Calculated properties

ThOsSi3 (space group I4mm), (100) surface, 6.3 Å film by DFT-HSE06 → theoretical VBM–CBM gap 0.00 eV
GdNbO4 (space group P2/c) by BEEF-vdW → theoretical VBM–CBM gap 3.19 eV; vs measured: GdNbO4 (monoclinic fergusonite, C2/c): band gap 4.93 eV (powder, UV-vis diffuse reflectance)
Al₃PdSr, (100)-oriented film, with a thickness of about 13 Å by WC → theoretical VBM–CBM gap 0.00 eV
Cs₂SiH₆(112̄0) surface (space group #164), 11.5 Å thick layer by SCAN → theoretical VBM–CBM gap 2.37 eV
FeSnMgF₆(1 0 0) surface (space group #5), 10.5 Å thick layer by HSE12s → theoretical VBM–CBM gap 4.43 eV
SnH2F2 (space group P21), sheet, 2 layers by HSE06+D3(BJ) → theoretical VBM–CBM gap 5.02 eV
Ru₇Ta₆(101̄1) surface (space group #166), 13.1 Å thick layer by DFT-HSE06 → theoretical VBM–CBM gap 0.00 eV
Ir₃Ge(1 0 1) surface (space group #140), 8.8 Å thick layer by DFT-r2SCAN → theoretical VBM–CBM gap 0.00 eV
ZnTe (space group C222) by DFT-HSE06 → theoretical VBM–CBM gap 1.31 eV; vs measured: ZnTe (F-43m): band gap 2.39 eV (2 K)
SnCd₆O₈ (space group #225) by HSEsol → theoretical VBM–CBM gap 1.28 eV
Zr₂S(112̄0) surface (space group #164), 3.5 Å thick layer by DFT-HSE06 → theoretical VBM–CBM gap 0.00 eV
W₃Nb₄ (space group #8) by DFT-r2SCAN → theoretical VBM–CBM gap 0.00 eV
SnSi₂O₆ (space group #21) by DFT-HSE06 → theoretical VBM–CBM gap 5.28 eV
NbTi₂C(1 1 0) surface (space group #12), 10.3 Å thick layer by DFT-HSE06 → theoretical VBM–CBM gap 0.00 eV
ordered Al₁.₅Ga₀.₅Se₂Te₀.₅S₀.₅ (space group #6) by evGW0@PBEsol → theoretical VBM–CBM gap 3.23 eV
Mo₂TiS₃Se₃ (space group #8) by HSE06+D3(BJ) → theoretical VBM–CBM gap 0.63 eV
SnPb₄S₄Se(0 1 0) surface (space group #8), 8.4 Å thick layer by DFT-HSE06 → theoretical VBM–CBM gap 1.79 eV
BiGaO3 (space group P21/c) by mBEEF → theoretical VBM–CBM gap 3.34 eV
Zn₂MgRb₂Se₄(0 1 0) surface (space group #12), 8.0 Å thick layer by DFT-HSE06 → theoretical VBM–CBM gap 2.32 eV
Ir₈V, (110)-oriented film, slab thickness ca. 11 Å, Miller indices {100} referred to the underlying cubic lattice by DFT-PBEsol → theoretical VBM–CBM gap 0.00 eV
HfBi₂FeO₆ (space group #14) by DFT-HSE06 → theoretical VBM–CBM gap 2.89 eV
MoWSnS₆ (space group #8) by rev-vdW-DF2 → theoretical VBM–CBM gap 0.36 eV
FeZrSb(101̄0) surface (space group #186), 11.2 Å thick layer by HISS → theoretical VBM–CBM gap 0.00 eV
HgAu₂GeS₄ (space group #31) by mBJ → theoretical VBM–CBM gap 1.38 eV